* In2LiSbTe2 (I-4m2): hybrid DFT (HSE06) (remark: without LO-TO splitting) maximum zone-center phonon frequency (no LO-TO splitting) 312 cm^-1
* CsIrS2 (R3m): DFT (r2SCAN) lowest q = 0 optical phonon frequency ν_opt (minus sign if imaginary) 65.00 cm^-1, ⟨ε∞⟩ 8.120, n_avg (long-wavelength limit, mean over directions) 2.849
* GeSi9C2 (Pmm2), uniaxially strained by +2.4% along [100]: rev-vdW-DF2 density of states within about 0.4 eV of the Fermi energy 0.045 states/eV per atom
* FeMnB2 (Amm2), (001) biaxial strain, ε = +4.5%: DFT (r2SCAN) volume 8.9 Å³/atom
* CuWHf (P4/nmm): DFT (r2SCAN) volume 16.2 Å³/atom
* P2SSe2 (C2/m): rVV10 nearest-neighbor distance averaged over P atoms 2.269 angstrom
* PtAu2In (P4/mmm): mBEEF density of states within about 0.2 eV of the Fermi energy 0.450 states/eV per atom, average Fermi velocity 6.775 10⁵ m/s
* TiW2Si2C5 (R3m), uniaxially strained by +1% along [0001]: DFT (PBEsol) lowest q = 0 optical phonon frequency ν_opt (minus sign if imaginary) 45.56 cm^-1
* Pb3S2Se (Immm): DFT (PBEsol) (remark: without LO-TO splitting) maximum zone-center phonon frequency (no LO-TO splitting) 203 cm^-1
* Zr3HfC (Pm-3m): DFT (LDA) theoretical bandgap energy 0.00 eV
* PdSi (P4/nmm): DFT (LDA) heat of formation -0.59 eV/atom [experiment: PdSi (Pnma): formation enthalpy -54 kJ/mol]
* LaC2 (Fmmm): HISS+SOC volume 17.0 Å³/atom [experiment: LaC2 (I4/mmm): volume 16.95 Å³/atom (diffraction)]
* Al3Ga5TeSe7 (P3m1), (0001) biaxial strain, ε = -1.5%: r²SCAN+D3(BJ) volume 24.8 Å³/atom
* MoB4 (P63/mmc): DFT (LDA) heat of formation -0.29 eV/atom
* Al3Zr6CN2 (C2/m): hybrid DFT (HSE06) density of states within about 0.4 eV of the Fermi energy 0.283 states/eV per atom, G_VRH 93.90 GPa, Hill Young's modulus EH 231.1 GPa, ν_VRH 0.231, polycrystalline longitudinal elastic wave velocity vl 6.918 km/s, transverse elastic wave velocity in the polycrystal 4.094 km/s
* CuPd3 (I4/mmm): DFT (PBEsol) (remark: without LO-TO splitting) maximum zone-center phonon frequency (no LO-TO splitting) 234 cm^-1
* Pb2CdI6 (C2/m): rVV10 electron band mass 0.35 m₀
* CdHg2ZnTe2S2 (Cm): MACE-MPA-0 (machine-learned potential) heat of formation -0.33 eV/atom
* GaZnRhIr (F-43m), (110) biaxial strain, ε = +3%: MACE-MPA-0 (machine-learned potential) lowest q = 0 optical phonon frequency ν_opt (minus sign if imaginary) 128.2 cm^-1
* GaCsPH (P3m1): DFT (r2SCAN) (remark: without LO-TO splitting) maximum zone-center phonon frequency (no LO-TO splitting) 1675 cm^-1
* HfSc3Ta4Ga4 (I4mm), -3% uniaxial strain along [100]: DFT (LDA) theoretical bandgap energy 0.00 eV
* MnPtNi2 (P4/mmm): MACE-MPA-0 (machine-learned potential) lowest q = 0 optical phonon frequency ν_opt (minus sign if imaginary) 156.2 cm^-1
* AuPSeS (P1): r²SCAN+D3(BJ) (remark: doubtful: the gap is so narrow that the bands may be inverted) direction-averaged hole mass mh (harmonic mean) 0.704 m₀
* BiBr3 (C2/m): hybrid DFT (HSE06) theoretical bandgap energy 3.45 eV
* dehydroxylated pyrophyllite (Al2Si4O11) (P-1), -1.5% uniaxial strain along [010]: rVV10 volume 13.1 Å³/atom [experiment: unstrained Al2Si4O11 (P-1): volume 13.06 Å³/atom (diffraction)]
* Rb2HOBr (P21/m), -1% uniaxial strain along [001]: DFT (PBEsol) static k value 6.5
* Au2Ni4MnMgN2 (I4/mmm): hybrid DFT (HSE06) (remark: not the ground state) net spin moment 0.56 μB/atom
* AlScGa6O12 (R-3): DFT (LDA) (remark: doubtful: it includes the strain energy of another functional's geometry) heat of formation -2.44 eV/atom
* GaCl (C2/m): r²SCAN+D3(BJ) (remark: without LO-TO splitting) maximum zone-center phonon frequency (no LO-TO splitting) 329 cm^-1
* Zr2Ge (I4/mcm): HISS volume 19.8 Å³/atom
* Zn6Cu2Ag2LuLa (Imm2): HSEsol density of states within about 0.4 eV of the Fermi energy 0.385 states/eV per atom
* NbHfN2 (P-3m1): hybrid DFT (HSE06) theoretical bandgap energy 0.00 eV